Computed values

Within r2SCAN meta-GGA, orthorhombic Ga2AlN2P [Imm2, no. 44] is found to have an average volume per atom of 14 A^3/atom. Sc2SbPO6 [R3m] was studied in r2SCAN meta-GGA, where its electron effective mass m* equals 1.15 m0. rhombohedral CaCdC2O6 [R-3, no. 148] was studied in G0W0+BSE, where its binding energy E_bind of the lowest momentum-direct exciton equals 1.857 eV and its refractive index at 589 nm including excitonic effects equals 1.780. orthorhombic VMnIrRh [Pmmm, no. 47] (under biaxial strain of +3% in the (001) plane) was studied in DFT-LDA, where its magnetic moment per atom equals 0.3 μB/atom. Within HSE06 hybrid DFT, rhombohedral Fe5Co2Ni [R3m, no. 160] is found to have a calculated VBM–CBM gap of 0.0 eV. Within r2SCAN meta-GGA, orthorhombic AlMo5 [Cmmm, no. 65] (under biaxial strain of +0.75% in the (010) plane) is found to have an average volume per atom of 16 A^3/atom. monoclinic Mo4WAl [C2/m, no. 12] (under biaxial strain of -2% in the (001) plane) was studied in HSE06 hybrid DFT, where its calculated VBM–CBM gap equals 0.0 eV. Within HSE06 hybrid DFT, Na2InScSe4 [I-4] (on the lattice of Na2InGaSe4) is found to have a calculated VBM–CBM gap of 3.3 eV. Within DFT-LDA, tetragonal La2CoGa8 [P4/mmm, no. 123] (remark: doubtful: it includes the strain energy of another functional's geometry) is found to have a formation energy of -0.5 eV/atom. Within r2SCAN meta-GGA, β-gallium(III) selenide [Cc, no. 9] is found to have an electron effective mass m* of 0.18 m0. trigonal InGa2Al3As6 [P3m1, no. 156] (+0.8% uniaxial deformation along [11-20]) was studied in MACE-MPA-0+D3(BJ) (machine-learned potential), where its average volume per atom equals 24 A^3/atom. Within GGA-PBEsol, monoclinic Cs2PbGe2Te4 [C2/m, no. 12] is found to have an average volume per atom of 36 A^3/atom. Within GGA-PBEsol, Rb2Ge2Se5 [P21/c] (on the lattice of K2Ge2Se5) (remark: without LO-TO splitting) is found to have an ω_max(Γ) of 322 cm^-1. tetragonal Mg4Ta2Ni3Pd3 [P4/mmm, no. 123] (constrained to the Mg4Ta2Pd3Pt3 lattice) was studied in PET-OMat-S (machine-learned potential), where its c44 equals 59.80 GPa, its Hill-averaged Poisson ratio equals 0.319, its polycrystalline longitudinal sound velocity equals 3.817 km/s, its speed of sound (shear waves, polycrystal) equals 1.968 km/s and its θ_D^el equals 259.4 K. Within MEAM (force field), tetragonal Fe3CoMnNi [P4mm, no. 99] ((001)-plane biaxial strain: +1.6%, cell clamped out of plane) is found to have a ΔE vs. the undeformed cell of 6.511 meV per atom and a mean biaxial stress (tension positive) of 5.346 GPa. cubic TiCoPtAl [F-43m, no. 216] was studied in GGA-PBEsol, where its density of states within about 0.2 eV of the Fermi energy equals 0.796 states/eV per atom, its mean Fermi velocity ⟨v_F⟩ equals 2.190 10⁵ m/s, its spin polarization near the Fermi level equals -12.09 %, its c11 equals 187.1 GPa, its c12 equals 196.6 GPa and its c44 equals 106.9 GPa. Within r²SCAN+rVV10, trigonal Ge2CdBr6 [P-31m, no. 162] is found to have an electron effective mass m* of 0.44 m0. L12 FePt3 [Pm-3m] (at 10 GPa) was studied in GGA-PBEsol (remark: not the ground state), where its density of states within about 0.2 eV of the Fermi energy equals 1.188 states/eV per atom, its mean Fermi velocity ⟨v_F⟩ equals 3.127 10⁵ m/s, its spin polarization near the Fermi level equals -41.24 % and its largest local magnetic moment (spin contribution) equals 3.101 Bohr magnetons. As measured, FePt3 (Cu3Au type, Pm-3m) at ambient pressure has an ordered moment of 3.3 μB (for Fe, 0 K, saturation moment). Within rev-vdW-DF2, monoclinic CuGeS3 [P2_1/m, no. 11] is found to have a density of states within about 0.2 eV of the Fermi energy of 0.289 states/eV per atom. Within DFT-LDA, trigonal Si4CGe3 [P3m1, no. 156] is found to have a density of states within about 0.2 eV of the Fermi energy of 0.117 states/eV per atom. tetragonal V2Au3Zn [P4/mmm, no. 123] was studied in r2SCAN meta-GGA, where its formation energy equals -0.2 eV/atom. CrPd6In [P4/mmm] was studied in r2SCAN meta-GGA, where its magnetic moment per atom equals 0.0 μB/atom. wurtzite zinc telluride (under biaxial strain of +3% in the (11-20) plane) was studied in CHGNet 0.3.0 (machine-learned potential), where its average volume per atom equals 30 A^3/atom. Measurements on unstrained ZnTe (P63mc) find a volume of 27.59 Å³/atom (diffraction). Within r2SCAN meta-GGA, Bi2Sn3Sb6 [R3m] is found to have a formation energy of 0.0 eV/atom. Within GGA-PBEsol, tetragonal EuCuAs [I4_1md, no. 109] is found to have a density of states within about 0.2 eV of the Fermi energy of 1.764 states/eV per atom, a spin polarization near the Fermi level of 98.02 % and a largest local magnetic moment (spin contribution) of 6.528 Bohr magnetons. In the lab, EuCuAs (hexagonal BeZrSi-type, P63/mmc) shows an ordered moment of 6.95 μB (for Eu, 1.5 K, powder neutron diffraction). orthorhombic BaCu2Se2 (under biaxial strain of -1.2% in the (001) plane) was studied in HSE06 hybrid DFT, where its calculated VBM–CBM gap equals 1.7 eV. In the lab, unstrained BaCu2Se2 (Pnma) shows a band gap of 1.8 eV (powder, 295 K, diffuse reflectance). Within r2SCAN meta-GGA, rhombohedral In2PbZrO6 [R3, no. 146] (constrained to the Sc2PbZrO6 lattice) is found to have an absorption edge at α = 10 μm⁻¹ of 3.552 eV, a reflectance at 589 nm of 15.69 %, an index of refraction at 589 nm of 2.312, an extinction coefficient k at 589 nm of 0.000, an index of refraction at 193 nm of 2.383 and an extinction coefficient k at 193 nm of 1.265. Within GGA-PBEsol, SrAg2Te2 [P-3m1] is found to have a hole effective mass (harmonic mean over directions) of 0.183 m0. Within r2SCAN meta-GGA, rhombohedral CaZnAsH [R-3m, no. 166] is found to have a formation energy of -0.8 eV/atom. Sr3Bi2 [R-3c] was studied in MACE-MPA-0 (machine-learned potential), where its average volume per atom equals 46 A^3/atom. Within HSE06 hybrid DFT, cubic Pb2CdSeO6 [Fm-3m, no. 225] is found to have a formation energy of -0.8 eV/atom. monoclinic Ag2MnF6 [C2/m, no. 12] was studied in PBEsol+DMFT, where its long-time d-shell moment in the paramagnet (maximum over sites) equals 2.988 Bohr magnetons and its largest instantaneous d-shell moment m_inst equals 3.112 Bohr magnetons.